Q: What does DFT (PBEsol) give for WC-type NbN (biaxially strained by -2% in the (10-10) plane)?
A: The volume is 10.4 Å³ per atom.
As measured, unstrained NbN (P-6m2) has a volume of 10.44 Å³/atom (diffraction).

Task: estimate the AM05 result for SnSi7 in P3m1.
Answer: volume 21.6 Å³ per atom

Q: What does DFT (LDA) give for TiSnS4 in I-4?
A: The volume is 23.7 Å³ per atom.

Task: estimate the DFT (r2SCAN) result for SrMg2AuAg in Fmm2.
Answer: volume 24.3 Å³ per atom

Q: What does PET-MAD-S 1.6 (machine-learned potential) give for RuPtAl2 in P4/mmm?
A: The volume is 13.7 Å³ per atom.

Task: estimate the DFT (r2SCAN) result for Li2PbGeS3Se in Cm.
Answer: volume 21.8 Å³ per atom

Task: estimate the r2SCAN+D4 result for CsKSe in R-3m.
Answer: volume 43.5 Å³ per atom

Q: What does hybrid DFT (HSE06) give for Al6SbAs5 in Cm?
A: The volume is 24.7 Å³ per atom.

Task: estimate the AM05 result for C54 TiSi2 in Fddd.
Answer: volume 13.7 Å³ per atom
In the lab, it shows a volume of 14.14 Å³/atom (diffraction).

Q: What does DFT (PBEsol) give for NiAl5 in C2/m?
A: The volume is 14.6 Å³ per atom.

Q: What does SevenNet-0 (machine-learned potential) give for MgBe2ZnS4 in P-42m?
A: The volume is 17.9 Å³ per atom.

Q: What does DFT (PBEsol) give for Al2B3N4As in Imm2?
A: The volume is 9.1 Å³ per atom.